r²SCAN gives ordered In0.5Ga0.5Se0.5Te0.5 in R3m a conduction-band effective mass of 0.10 m_0. PET-OMat-S (machine-learned potential) predicts that B2NP in P3m1 has a formation energy from the elements of -0.28 eV/atom. r²SCAN predicts that Fe2MnNi in P2/m (remark: not the ground state) has a net magnetic moment μ of 2.35 μ_B/atom. DFT-LDA predicts that YScAlN3 in P3m1 (remark: doubtful: the gap is so narrow that the bands may be inverted) has a conduction-band effective mass of 0.28 m_0. GGA-PBE gives Sr2SnNbO6 in P4/mmm an elastic constant C33 of 216.2 GPa and an elastic constant C44 of 57.51 GPa. PET-OMat-S (machine-learned potential) gives W2IrCu in Pmm2 a frequency of the lowest Γ-point optical mode (negative values denote imaginary frequencies) of 79.38 cm-1. GGA-PBE predicts that Ca4PdO6 in R-3c has a unit-cell parameter a of 9.385 Å, a c-axis lattice parameter of 11.29 Å, a crystal density of 4.198 g/cm³ and a nearest-neighbor distance averaged over all atoms of 2.178 Å. r²SCAN+rVV10 gives ScSb3Se2Te4 in Pm (remark: doubtful: it includes the strain energy of another functional's geometry) a formation energy from the elements of -0.55 eV/atom. optB88-vdW predicts that Ba2TiMoO6 in Fm-3m has a formation energy from the elements of -3.28 eV/atom. GGA-PBEsol predicts that HfCoGe2Si2 in C2 (at p = 5 GPa) has a density of states N(E) averaged over approximately E_F ± 0.2 eV of 0.577 states/eV per atom. PBE+D3(BJ) predicts that CuPt-ordered InGaAs2 in R3m has a frequency of the lowest Γ-point optical mode (negative values denote imaginary frequencies) of 45.71 cm-1. GGA-PBE gives NiCdZn2O4 in Amm2 a crystal density of 5.477 g/cm³, a nearest-neighbor distance averaged over all atoms of 1.997 Å, a unit-cell parameter a of 3.361 Å, a unit-cell edge length b of 7.946 Å, a c-axis lattice parameter of 8.307 Å and a mean bond length between the Ni site and its 4 nearest neighbours of 1.994 Å. SCAN predicts that ordered Ge0.5Si0.5O2 in P21 has a calculated energy gap of 4.69 eV. LAK predicts that Ni3Al in Fm-3m (remark: doubtful) has a density of states N(E) averaged over approximately E_F ± 0.2 eV of 0.722 states/eV per atom. GGA-PBEsol predicts that ScCu2InO4 in C2/m (-1.5% equibiaxial strain in (010)) (remark: doubtful) has a hole effective mass m_h* harmonically averaged over directions of 2.740 m_0. GGA-PBEsol predicts that MgPb4S3Se2 in Cm (+1.5% shear, axes [001] and [010]) has a calculated direct band gap of 1.029 eV. In the lab, unstrained CuBS2 (I-42d) shows a band gap of 3.61 eV (powder, UV-Vis diffuse reflectance). DFT-LDA predicts that chalcopyrite CuBS2 (+2.4% equibiaxial strain in (001), other strain components zero) has a calculated energy gap of 1.59 eV. GGA-PBEsol predicts that ordered YSc0.5In0.5N2 in Cm (-1% equibiaxial strain in (001)) has a strain energy of 2.948 meV per atom and an average in-plane normal stress (+ tensile, − compressive) of -3.682 GPa. r²SCAN predicts that NaMgAs in P4/nmm (-1.5% uniaxial strain along [100]) has a frequency of the lowest Γ-point optical mode (negative values denote imaginary frequencies) of 83.98 cm-1, a ⟨ε_∞⟩ of 6.652 and a n_avg (long-wavelength limit, mean over directions) of 2.579. SevenNet-l3i5 (machine-learned potential) predicts that LaYTi2O6 in Pm (remark: doubtful: it relaxed to a cell whose proportions differ from the given one's by over 8%) has a formation energy from the elements of -3.04 eV/atom. r²SCAN+D3(BJ) gives ordered SnS1.75Se0.25 in P3m1 (under uniaxial strain of +4.5% in the [0001] direction, other dimensions fixed) a hole effective mass m_h* harmonically averaged over directions of 0.543 m_0. In the lab, unstrained Fe0.5Ni0.5 (alloy, Fm-3m) shows a saturation moment per atom of 1.56 μB (single crystal, 300 K, disordered, volume magnetization). LDA (VWN) predicts that L10 FeNi in P4/mmm (+1% biaxial strain in the (001) plane) has a net magnetic moment μ of 1.57 μ_B/atom. PET-OMat-S+D3(BJ) (machine-learned potential) predicts that CuPt-type In0.5Ga0.5P has a frequency of the lowest Γ-point optical mode (negative values denote imaginary frequencies) of 53.37 cm-1. PBE+rVV10L predicts that NiAs-type MoN (+0.5% equibiaxial strain in (0001)) has a density of states N(E) averaged over approximately E_F ± 0.2 eV of 0.484 states/eV per atom, a Fermi velocity averaged over the Fermi surface of 6.856 10⁵ m/s, a strain energy of 0.923 meV per atom and an average in-plane normal stress (+ tensile, − compressive) of 3.296 GPa. Experiment gives GaAlO3 (alloy, R-3c) a band gap of 6.45 eV (film, XPS energy-loss onset). GGA-PBE gives GaAlO3 in R-3 (-1.5% equibiaxial strain in (0001)) a calculated direct band gap of 4.105 eV. r²SCAN gives ordered Sn0.5Ge0.5Se0.25Te0.75 in Cm (uniaxially strained by -0.75% along [001]) a longest Ge bond length in the first coordination shell of 3.371 Å. GGA-PBEsol gives AgZn2GaO4 in P2/m (+2.4% uniaxial strain along [001], other dimensions held) a conduction-band effective mass of 0.37 m_0. PET-OMAD-S (machine-learned potential) gives fluorite-type LaH2 in Fm-3m (+0.75% uniaxial strain along [001]) (remark: without LO-TO splitting) a highest optical phonon frequency at Γ of 821 cm-1. SevenNet-l3i5 (machine-learned potential) gives ordered YSc1.5Ga0.5N3 in P3m1 (remark: without LO-TO splitting) a highest optical phonon frequency at Γ of 636 cm-1. When TiO2 (anatase, I41/amd) is measured, the smallest direct gap is 3.5 eV. PBE+U gives fluorite TiO2 in Fm-3m a calculated direct band gap of 2.178 eV. PET-MAD-S 1.6 (machine-learned potential) predicts that ordered Ge0.5Sn0.5S0.5Te0.5 in P4/mmm (at p = 8 GPa) has a volume of 23.6 Å3/atom. As measured, unstrained GaP (F-43m) has a volume of 20.24 Å³/atom (diffraction). PET-OMAD-S (machine-learned potential) predicts that wurtzite GaP in P63mc (+1.5% biaxial strain in the (0001) plane) has a volume of 20.6 Å3/atom.